Benchmark for lonsdaleite (C)

Lattice constant c
- expt.: 4.178 Å (polycrystal, XRD)
- expt.: 4.183 Å (polycrystal, XRD Rietveld refinement)
- expt.: 4.12 Å (diffraction)
- expt.: 4.144 Å (diffraction)
- calculated, rev-vdW-DF2: 4.183 Å
- calculated, LDA: 4.144 Å
- calculated, r2SCAN: 4.172 Å
- calculated, PBE: 4.181 Å
- calculated, PBEsol: 4.162 Å
- calculated, HSE06: 4.152 Å

Lattice constant a
- expt.: 2.518 Å (polycrystal, XRD Rietveld refinement)
- calculated, LDA: 2.488 Å
- calculated, HSE06: 2.495 Å
- calculated, rev-vdW-DF2: 2.512 Å
- calculated, PBEsol: 2.5 Å
- calculated, PBE: 2.512 Å
- calculated, r2SCAN: 2.505 Å

Volume
- expt.: 5.56 Å³/atom (diffraction)
- calculated, mBEEF: 5.626 Å³/atom
- calculated, LDA: 5.534 Å³/atom
- calculated, revTPSS: 5.661 Å³/atom
- calculated, HSE06: 5.596 Å³/atom
- calculated, rVV10: 5.772 Å³/atom
- calculated, PW91: 5.715 Å³/atom
- calculated, revPBE: 5.774 Å³/atom
- calculated, PET-MAD-S 1.6+D3(BJ) (machine-learned potential): 5.616 Å³/atom
- calculated, LAK: 5.739 Å³/atom
- calculated, PBE: 5.711 Å³/atom
- calculated, r2SCAN: 5.67 Å³/atom
- calculated, SCC-DFTB+LJ (tight binding): 5.751 Å³/atom
- calculated, SCC-DFTB (tight binding): 5.643 Å³/atom
- calculated, PBEsol: 5.631 Å³/atom